rock salt ScS, uniaxial strain ε = -1.5% along [001]
functional: SOGGA
cell volume per atom: 17 Å^3/atom
lab value: unstrained ScS (Fm-3m): volume 17.23 Å³/atom (diffraction)

ZnAlAsSe (R3m, No. 160), biaxial ε∥ = -0.5%, (0001) plane
functional: PET-OMAD-S (machine-learned potential)
cell volume per atom: 22 Å^3/atom

θ-TaN, biaxial ε∥ = +1.5%, (10-10) plane
functional: optB88-vdW
cell volume per atom: 11 Å^3/atom
lab value: unstrained TaN (P-6m2): volume 10.78 Å³/atom (diffraction)

RbLi2Sb (R-3m, No. 166)
functional: HSE06
cell volume per atom: 30 Å^3/atom

Ni5Al (Cmmm, No. 65), uniaxial strain ε = -3% along [001]
functional: EAM (force field)
cell volume per atom: 11 Å^3/atom

MoRu3 (P6_3/mmc, No. 194)
functional: PET-OMAD-S (machine-learned potential)
cell volume per atom: 14 Å^3/atom

Fr2WOCl5 (I4mm, No. 107), biaxial ε∥ = +1%, (001) plane
functional: PET-MAD-S 1.6 (machine-learned potential)
cell volume per atom: 30 Å^3/atom

Sn2HgO2Cl2 (C2/m)
functional: rVV10
cell volume per atom: 22 Å^3/atom